1. Li$_6$Cl$_4$IBr in Cmmm, No. 65: PBEsol+D3(BJ) mean clamped-ion dielectric constant 3.414, directionally averaged long-wavelength refractive index 1.848
2. spinel ZnIn2O4 in Fd-3m: DFT-PBEsol (remark: doubtful) mean clamped-ion dielectric constant 4.778, directionally averaged long-wavelength refractive index 2.186
3. Na$_4$SiGeO$_6$ in Cm, No. 8: DFT-PBEsol mean clamped-ion dielectric constant 2.586, directionally averaged long-wavelength refractive index 1.608
4. ordered Sc$_{0.5}$Al$_{0.5}$N in P$\bar{4}$m2, No. 115: DFT-PBEsol mean clamped-ion dielectric constant 5.927
5. Mg$_6$Te$_5$Se in P31m, No. 157: DFT-PBEsol mean clamped-ion dielectric constant 5.486, directionally averaged long-wavelength refractive index 2.342, n$_e$ − n$_o$ 0.030
6. InAlSc$_2$O$_6$ in R3, No. 146: DFT-PBE mean clamped-ion dielectric constant 4.472, directionally averaged long-wavelength refractive index 2.115, n$_e$ − n$_o$ -0.057
7. K$_2$NiF$_6$ (dipotassium hexafluoronickelate) in Fm$\bar{3}$m, No. 225: DFT-PBEsol mean clamped-ion dielectric constant 2.418
8. HfZrCaBaO$_6$ in F$\bar{4}$3m, No. 216: DFT-PBEsol mean clamped-ion dielectric constant 4.708, directionally averaged long-wavelength refractive index 2.170, n$_e$ − n$_o$ 0.000
9. ordered Si$_{0.75}$Ge$_{0.25}$O$_2$ in P1, No. 1: DFT-PBEsol mean clamped-ion dielectric constant 2.143, directionally averaged long-wavelength refractive index 1.464
10. ZnGeN$_2$ (zinc germanium dinitride) in R$\bar{3}$m, No. 166: DFT-PBEsol (remark: doubtful) mean clamped-ion dielectric constant 8.645, directionally averaged long-wavelength refractive index 2.940 [lab value: ZnGeN2 (alloy, P63mc): refractive index 2.35 (film, at 632.8 nm, rutile prism coupling)]
11. NaBiS2 in R-3m: DFT-PBE mean clamped-ion dielectric constant 8.327, directionally averaged long-wavelength refractive index 2.886
12. YLuAl2O6 in R32: DFT-PBE mean clamped-ion dielectric constant 4.149, directionally averaged long-wavelength refractive index 2.037, n$_e$ − n$_o$ -0.044
13. SnTlCsF$_6$ in P3m1, No. 156: DFT-PBE mean clamped-ion dielectric constant 2.302, directionally averaged long-wavelength refractive index 1.517, n$_e$ − n$_o$ -0.066
14. SnZn$_2$GeO$_6$ in R3, No. 146: DFT (LDA) mean clamped-ion dielectric constant 4.516, directionally averaged long-wavelength refractive index 2.125
15. TiHfSrBaO$_6$ in F$\bar{4}$3m, No. 216: DFT-PBE mean clamped-ion dielectric constant 5.327, directionally averaged long-wavelength refractive index 2.308, n$_e$ − n$_o$ 0.000
16. Li$_8$SO$_3$ in Pm$\bar{3}$m, No. 221: DFT-r2SCAN mean clamped-ion dielectric constant 3.084
17. V$_2$BiYO$_8$ in I$\bar{4}$m2, No. 119: DFT-PBEsol mean clamped-ion dielectric constant 5.082, directionally averaged long-wavelength refractive index 2.254, n$_e$ − n$_o$ 0.282
18. ordered KBr$_{0.75}$Cl$_{0.25}$ in Pm$\bar{3}$m, No. 221: DFT (LDA) mean clamped-ion dielectric constant 2.597, directionally averaged long-wavelength refractive index 1.611, n$_e$ − n$_o$ 0.000
19. YGaAlN3 in P21: DFT-PBEsol mean clamped-ion dielectric constant 5.871, directionally averaged long-wavelength refractive index 2.423
20. TiGeSi$_2$O$_8$ in C2, No. 5: r2SCAN+D3(BJ)-ATM mean clamped-ion dielectric constant 2.567, directionally averaged long-wavelength refractive index 1.602
21. monoclinic GaAlO$_3$ in C2/m, No. 12: DFT-PBEsol mean clamped-ion dielectric constant 3.593, directionally averaged long-wavelength refractive index 1.896
22. Zr$_2$TiHfO$_8$ in P$\bar{1}$, No. 2: DFT-PBEsol mean clamped-ion dielectric constant 5.662, directionally averaged long-wavelength refractive index 2.379
23. YKSO in P2/m, No. 10: DFT-PBEsol mean clamped-ion dielectric constant 4.343, directionally averaged long-wavelength refractive index 2.084
24. LiF (lithium fluoride) in Fm$\bar{3}$m, No. 225: r2SCAN+D3(BJ)-ATM mean clamped-ion dielectric constant 1.998, directionally averaged long-wavelength refractive index 1.413, n$_e$ − n$_o$ 0.000 [lab value: electronic permittivity 1.92 (rock salt), refractive index 1.3832 (at 1500 nm, 296.75 K)]
25. ordered Al$_{0.75}$In$_{0.25}$Sb in P$\bar{4}$3m, No. 215: DFT-PBEsol (remark: doubtful) mean clamped-ion dielectric constant 13.38, directionally averaged long-wavelength refractive index 3.658
26. SrCaTiSnO6 in I-4: DFT-PBE mean clamped-ion dielectric constant 5.009
27. Cs2NbSbO6 in Fm-3m: DFT-PBEsol mean clamped-ion dielectric constant 5.925, directionally averaged long-wavelength refractive index 2.434, n$_e$ − n$_o$ 0.000
28. Sn$_3$Co$_4$V$_4$Si in P$\bar{4}$3m, No. 215: DFT-PBE (remark: doubtful) mean clamped-ion dielectric constant 31.90, directionally averaged long-wavelength refractive index 5.648
29. AlBN2 in P-4m2: DFT-PBE mean clamped-ion dielectric constant 4.779
30. AlScGa$_4$N$_6$ in Cm, No. 8: DFT-PBE mean clamped-ion dielectric constant 5.942, directionally averaged long-wavelength refractive index 2.438
31. ordered Sn$_{0.25}$Ge$_{0.75}$O$_2$ in C222, No. 21: DFT-PBEsol mean clamped-ion dielectric constant 4.134, directionally averaged long-wavelength refractive index 2.033
32. Na2LiN3O6 in Imm2: DFT-PBE mean clamped-ion dielectric constant 2.323, directionally averaged long-wavelength refractive index 1.524